DFT results

The (001) face of monoclinic Al2O3 (space group P2_1/c, No. 14) (10.1 Å slab) was studied in HSE12s, where its calculated direct band gap equals 4.882 eV. Measurements on bulk Al2O3 (R-3c) find a band gap of 8.8 eV.
Within GGA-PBEsol, a neutral missing aluminum atom (next to 4 Al, 4 Pt and 4 W) in tetragonal WPtAl (space group I-4m2, No. 119) (24-atom supercell, elemental reference states) is found to have a defect formation energy of 2.7 eV.
Within DFT-LDA, monoclinic YSc3CNS2 (space group C2/m, No. 12) (remark: doubtful: it includes the strain energy of another functional's geometry) is found to have a ΔH_mix relative to Y4CNS2 (P2/m) and Sc4CNS2 (P2/m) of 43.22 meV atom⁻¹.
Within DFT-LDA, mercury substituting for copper in chalcopyrite CuInSe2 (substituted fraction x = 1/8) (remark: doubtful: it includes the strain energy of another functional's geometry) is found to have a substitution energy of 1.0 eV.
The (100) face of tetragonal Ti6RuFe (space group I4/mmm, No. 139) (4.2 Å slab) was studied in GGA-PBEsol, where its surface energy equals 2.0 J m⁻².
The (11-20) face of trigonal MgBeSe2 (space group P3m1, No. 156) (7.8 Å slab) was studied in PBEsol+D3(BJ), where its conduction band minimum below the vacuum level equals 3.0 eV.
Within optPBE-vdW, V substituting for La in hexagonal La2O3 (space group P-3m1) (1 in 18) is found to have a net μ_spin per cell of 1.998 μB and a maximum local spin moment of 1.740 μB.
tetragonal RhAu8 (space group I4/mmm, No. 139) was studied in r²SCAN, where its enthalpy of formation equals 0.1 eV per atom.
Within r²SCAN, the (111) surface of IrRh3 (space group Pm-3m) (6.6 Å film) is found to have a work function φ of 5.1 eV.
The (110) face of tetragonal Y3Te2Se (space group I4/mmm, No. 139) (11.8 Å slab) was studied in r²SCAN, where its work function φ equals 3.0 eV.
Y2Zr2O7 (space group C2/m) was studied in HSE, where its calculated direct band gap equals 6.079 eV.
The (11-20) face of trigonal NaLiZnTe2 (space group P3m1, No. 156) (11.0 Å slab) was studied in HSE, where its calculated bandgap equals 2.5 eV.
Within r2SCAN+D3(BJ), rhombohedral TaS2 (space group R-3m, No. 166) is found to have a C33 of 49.89 GPa, a C44 of 7.58 GPa and a Hill-averaged Poisson ratio of 0.268.
The (100) face of monoclinic Fe2Pd8Sb (space group C2/m, No. 12) (6.7 Å slab) was studied in r²SCAN (remark: doubtful), where its spin polarization near the Fermi level equals -45.81 %.
Within r²SCAN, tetragonal RhNi3 (space group I4/mmm, No. 139) (remark: doubtful: it includes the strain energy of another functional's geometry) is found to have an enthalpy of formation of 0.0 eV per atom.
cubic Ti15AgC16 (space group Im-3m, No. 229) was studied in r²SCAN, where its lattice constant a equals 8.689 Å.
Within BEEF-vdW, Na2AgAuPb2Se4 (space group P-1) is found to have an electron effective mass of 0.35 m₀.
Within DD-r2SCANH, Sb substituting for Si in petedunnite (CaZnSi2O6) (space group C2/c) (1 in 8) (remark: doubtful) is found to have a calculated widest DOS gap near the Fermi level EF of 3.415 eV.
The (101) face of α-CuAlBr4 (space group P-42c, No. 112) (10.0 Å slab) was studied in PET-OMAD-S (machine-learned potential), where its surface energy equals 0.1 J m⁻².
Within GGA-PBEsol, strontium substituting for lanthanum (site 2 of 2) in tetragonal La3Y12Sc (space group P4/mmm, No. 123) (substituted fraction x = 1/6) is found to have a DOS within ~0.4 eV of EF of 1.564 states/eV per atom.
Within DFT-LDA, the (100) face of tetragonal Cd4ZnTe5 (space group I-4, No. 82) (10.1 Å slab) is found to have an ionisation energy of 5.2 eV.
Within M08-SO, trigonal HgZn5Se3Te3 (space group P3m1, No. 156) is found to have a calculated widest DOS gap near the Fermi level EF of 2.863 eV and a calculated E_LUMO − E_HOMO of 2.863 eV.
Within GGA-PBEsol, a neutral Rh-on-Au antisite (4-fold site) in Ca2RhAu3Ga4 (space group P-4m2) (30-atom cell) is found to have a DOS within ~0.4 eV of EF of 0.384 states/eV per atom.
Within r²SCAN, V substituting for Ta in beta-Li3TaO4 (space group C2/c) (1 in 4) is found to have a lattice constant a of 8.387 Å, a b of 8.402 Å, a lattice constant c of 9.230 Å, an average distance from the impurity site to the 6 nearest atoms of 1.929 Å and a relative change in volume per atom of -2.353 %.
A neutral missing fluorine atom (site 2 of 2) in tetragonal Ba2AgCuTe2F2 (space group P-4m2, No. 115) (32-atom supercell, elemental reference states) was studied in r2SCAN+rVV10 (remark: doubtful: it includes the strain energy of another functional's geometry), where its defect formation energy equals 6.6 eV.
Within HSE, monoclinic HfZrTiNi4AsP3 (space group Pm, No. 6) is found to have a calculated bandgap of 0.0 eV.
Within MACE-MPA-0 (machine-learned potential), mercury substituting for silver (10-fold site) in monoclinic SrAgO2 (space group C2/m, No. 12) (substituted fraction x = 1/6) is found to have a substitution energy of -0.4 eV.
Li4Ba3Bi4 (space group C2/m) was studied in vdW-DF3-opt2, where its DOS within ~0.4 eV of EF equals 0.196 states/eV per atom.
Within r²SCAN, the (100) face of tetragonal La2Pd4P3 (space group I-4m2, No. 119) (4.2 Å slab) is found to have a work function φ of 3.9 eV.
Within GGA-PBEsol, manganese substituting for germanium in cubic Ni2GeO4 (space group Fd-3m, No. 227) (substituted fraction x = 1/8) (remark: doubtful: the result may have an error that comes from the set-up or the analysis) is found to have a maximum local spin moment of 3.014 μB.
Within vdW-DF2, yttrium substituting for lutetium in trigonal LuAuAl (space group P31m, No. 157) (substituted fraction x = 1/9) is found to have a DOS within ~0.4 eV of EF of 0.508 states/eV per atom.
The (110) face of XA-type Mn2CoGa (4.0 Å slab) was studied in r²SCAN, where its work function φ equals 4.1 eV.